Simulation summary

With DD-r2SCANH with spin-orbit coupling, we obtain for Li2MgNb4O8 (P2/m) a calculated band-gap energy of 2.39 eV.
Calculations on PtTe (R-3m, No. 166) with r²SCAN yield a volume of 24.8 Å³ per atom. As measured, it has a volume of 22.65 Å³/atom (diffraction).
With HSE, we obtain for Rb₂Tl₂HgMn₅Te₈ (P2₁2₁2, No. 18) a calculated band-gap energy of 1.83 eV.
Calculations on AgCd₂InS₄ (I-42m, No. 121) (temperature: 300) with Boltzmann equation in PET-MAD, on a structure that the potential relaxed and DFT didn't yield an average lattice thermal conductivity at room temperature from the Boltzmann transport equation with a machine-learned potential of 1.16 W/m-K, a largest principal value of the lattice thermal conductivity tensor at room temperature (machine learning interatomic potential, phonon BTE) of 1.18 W/m-K, a smallest eigenvalue of κ_lat (ML potential, phonon BTE, T = 300 K) of 1.15 W/m-K, a max-to-min anisotropy ratio of the phonon thermal conductivity at room temperature from BTE calculations with a machine-learned force field of 1.03, an average isotopically pure lattice thermal conductivity at room temperature (BTE, machine-learning potential) of 1.17 W/m-K and a mean frequency-normalised phonon linewidth at room temperature from MLIP-based Boltzmann transport of 3.24 %.
With r²SCAN, we obtain for Sr₃W₅N₁₂ (I4₁32, No. 214) an enthalpy of formation of -0.79 eV/atom.
Calculations on the NdHf₃S₆ (110) surface (I4₁/amd, No. 141) with r²SCAN yield a vacuum work function of 3.52 eV.
Calculations on CsGe₇P₁₅ (R3m, No. 160) with r2SCAN+rVV10 yield a bulk modulus B of 48 GPa.
Calculations on ScTi₄N₄ (I4/m, No. 87) with r²SCAN yield a total magnetic moment per atom of 0.00 μ_B/atom.
Calculations on La₂W₂O₉ (I2₁3, No. 199) with r²SCAN yield a total magnetic moment per atom of 0.00 μ_B/atom.
With r²SCAN, we obtain for Zn₂BiSb₃ (P2₁/c, No. 14) a volume of 32.1 Å³ per atom.
With r²SCAN, we obtain for Cu₃In₂GaSe₆ (C2, No. 5) a shear modulus of 26 GPa and a tensile modulus of 68 GPa.
With GGA-PBEsol, we obtain for V2CrFe (Fm-3m) a bulk resistivity at room temperature of 13.7 μΩ·cm.
With r²SCAN, we obtain for β-MgMoO4 (C2/m) a total magnetic moment per atom of 0.00 μ_B/atom.
With r2SCAN+U, we obtain for KCu3O4 (P4/mmm) an enthalpy of formation of -0.94 eV/atom.
With HSE, we obtain for TlBiSe₂ (P6₃/mmc, No. 194) a calculated band-gap energy of 0.70 eV.
With Boltzmann equation in the hybrid HSE06, we obtain for Fe₃Al₂Si₃ (P-1, No. 2) a relative coherence contribution to the lattice thermal conductivity at room temperature (BTE, HSE06) of 2.93 %, a κ_L,max/κ_L,min at room temperature (HSE06, BTE) of 1.24, a lowest principal lattice thermal conductivity (LTC) at room temperature from an HSE06 phonon BTE calculation of 12.14 W/m-K, an avg. phonon linewidth/frequency (300 K, BTE, HSE06) of 0.63 % and a HSE06 lattice thermal conductivity κ_lat at room temperature, averaged over x, y and z of 13.86 W/m-K.